Simulation summary

According to PET-OMat-S (machine-learned potential), CuCrTe2 [R-3m] has a bulk modulus of 49 GPa.
According to PET-OMat-S (machine-learned potential), monoclinic CdSbP [C2] has a bulk modulus of 31 GPa.
At the CHGNet 0.3.0 (machine-learned potential) level, zinc-blende CdTe [F-43m] shows a bulk modulus of 27 GPa. Experiment gives it a bulk modulus of 42.4 GPa.
According to SevenNet-l3i5 (machine-learned potential), tetragonal Be2CuScTe4 [I-42m] has a bulk modulus of 46 GPa.
At the PBEsol level, Ta3Ag2 [I4/mmm] shows a bulk modulus of 181 GPa.
According to PET-OMat-S (machine-learned potential), monoclinic HfNb4N5 [C2/m] has a bulk modulus of 269 GPa.
At the MACE-MPA-0 (machine-learned potential) level, rhombohedral LuSiO [R-3m] shows a bulk modulus of 136 GPa.
According to PET-OMat-S (machine-learned potential), cubic MgV3N [Pm-3m] has a bulk modulus of 165 GPa.
At the PET-OMat-S (machine-learned potential) level, tetragonal Pd12AuPb3 [P4/mmm] shows a bulk modulus of 131 GPa.
At the PBEsol level, monoclinic ordered CaSi0.25Ge0.75 [Cm] (in the Sr4SiGe3 lattice) shows a bulk modulus of 24 GPa.
At the PBEsol level, rhombohedral In4Al3P6Sb [R3m] shows a bulk modulus of 69 GPa.
According to PBEsol, Mg2BeCd3Se6 [P3m1] has a bulk modulus of 53 GPa.
According to MACE-MPA-0 (machine-learned potential), CoIrGe2 [P21] has a bulk modulus of 124 GPa.
At the PET-OMat-S (machine-learned potential) level, MoMnFeAl [F-43m] shows a bulk modulus of 229 GPa.
At the PET-OMat-S (machine-learned potential) level, AgCrRh2 [P4/mmm] (on the lattice of MgCrRh2) shows a bulk modulus of 190 GPa.
At the r²SCAN level, KNbSe2 [P63/mmc] shows a bulk modulus of 63 GPa.
At the r²SCAN level, orthorhombic B3AlSb3As [Pmm2] shows a bulk modulus of 93 GPa.
At the PET-MAD-S 1.6 (machine-learned potential) level, cubic Na9NTe3 [Pm-3m] shows a bulk modulus of 23 GPa.
According to MACE-MPA-0 (machine-learned potential), rhombohedral Zr4WN5 [R-3m] has a bulk modulus of 254 GPa.
At the r²SCAN level, monoclinic Zr2CoSb [P21/m] shows a bulk modulus of 125 GPa.
According to HSE06, orthorhombic Hf3MoCo2Ge3 [Amm2] has a bulk modulus of 183 GPa.
At the SevenNet-l3i5 (machine-learned potential) level, cubic Re3Si [Fm-3m] shows a bulk modulus of 270 GPa.
According to PBEsol, orthorhombic MgAgZn2Te4 [Ama2] (in the MgAgZn2Se4 lattice) has a bulk modulus of 68 GPa.
At the PBEsol level, monoclinic Sr2ZnGeN [P21/m] shows a bulk modulus of 51 GPa.